Calculated properties

MnS in R-3m | PBE | maximum atom-resolved spin moment 4.083 μ_B; vs measured: MnS (α, Fm-3m): ordered moment 5 μB (for Mn, 4.2 K)
MgSnN<sub>2</sub> in R3m, Mg<sub>Sn</sub><sup>0</sup> defect, supercell of 28 atoms | r²SCAN (remark: doubtful) | maximum atom-resolved spin moment 0.755 μ_B
rhombohedral CrCl3 in R-3 | r²SCAN | maximum atom-resolved spin moment 2.776 μ_B; vs measured: ordered moment 2.86 μB (single crystal, for Cr, 5.5 K, single-crystal neutron diffraction)
NiPS<sub>3</sub> in C2/m | LDA | maximum atom-resolved spin moment 1.030 μ_B; vs measured: ordered moment 1.05 μB (monoclinic layered honeycomb, for Ni, quoted from earlier experiment)
NiO in R-3m | RPBE | maximum atom-resolved spin moment 1.372 μ_B; vs measured: ordered moment 1.8 μB (NaCl type, rhombohedrally distorted, for Ni)
cubic MnZrF<sub>6</sub> | r²SCAN | maximum atom-resolved spin moment 4.634 μ_B
Fe<sub>2</sub>AsPTe<sub>6</sub>, 2D slab | PBEsol | maximum atom-resolved spin moment 0.070 μ_B
CoCrCl<sub>6</sub>, 2D slab | LDA | maximum atom-resolved spin moment 2.590 μ_B
(010) Li<sub>2</sub>CrO<sub>3</sub> surface in Cc, film 4.2 angstroms in thickness | PBE | maximum atom-resolved spin moment 1.386 μ_B
Gd<sub>4</sub>LuSc<sub>3</sub>O<sub>12</sub> in P-1 | PBE | maximum atom-resolved spin moment 6.788 μ_B | enthalpy of mixing ΔH<sub>mix</sub> from the Pnma end members GdScO<sub>3</sub> and GdLuO<sub>3</sub> 5.189 meV/atom
ordered Ga<sub>0.5</sub>Al<sub>0.5</sub>P<sub>0.875</sub>As<sub>0.125</sub> in P3m1, v<sub>Al</sub><sup>0</sup> defect (site 2 of 4), supercell of 48 atoms | PBEsol+D3(BJ) | maximum atom-resolved spin moment 0.493 μ_B
beta-MnO2 in P42/mnm | PBE (remark: not the ground state) | maximum atom-resolved spin moment 2.423 μ_B; vs measured: ordered moment 2.34 μB (rutile, for Mn, neutron scattering)
NaFeF3 in Cmcm | r2SCAN+rVV10 | maximum atom-resolved spin moment 3.441 μ_B; vs measured: NaFeF3 (Pnma): ordered moment 4.246 μB (for Fe, 2 K, neutron powder diffraction)
Pb4Ti2Sb2O13 in Imm2, neutral Sb vacancy, 42-atom cell | PBE | maximum atom-resolved spin moment 0.210 μ_B
MnAlO3 in P-1 | r²SCAN | maximum atom-resolved spin moment 3.190 μ_B
BP, O<sub>P</sub> defect in a sheet, site fraction 1/16 | r²SCAN | maximum atom-resolved spin moment 0.080 μ_B
WVS4 in P-6m2 | HSE06 | maximum atom-resolved spin moment 1.127 μ_B
BiInSe<sub>3</sub>, v<sub>In</sub><sup>0</sup> defect in a sheet, supercell of 20 atoms | PBE+D3(BJ) | maximum atom-resolved spin moment 0.367 μ_B
AlBN2 in Cm, Zn substituting for B (site 3 of 3), 11.1% Zn | mBJ | maximum atom-resolved spin moment 0.376 μ_B
Cr<sub>2</sub>O<sub>3</sub> in R-3c | PBEsol | maximum atom-resolved spin moment 2.131 μ_B; vs measured: ordered moment 2.8 μB (corundum, for Cr, neutron diffraction)
CoCl<sub>2</sub>, 2D slab | LDA (VWN) | maximum atom-resolved spin moment 2.449 μ_B
wurtzite MgTe, Ga<sub>Mg</sub> defect, site fraction 1/18 | mBJ | maximum atom-resolved spin moment 0.255 μ_B
orthorhombic CrVO4 in Cmcm, (110) surface, 13.8 Å film | PBE | maximum atom-resolved spin moment 2.652 μ_B
grattarolaite (Fe<sub>3</sub>PO<sub>7</sub>) in R3m | PBE (remark: not the ground state) | maximum atom-resolved spin moment 4.050 μ_B; vs measured: ordered moment 4.14 μB (rhombohedral, for Fe, neutron powder diffraction)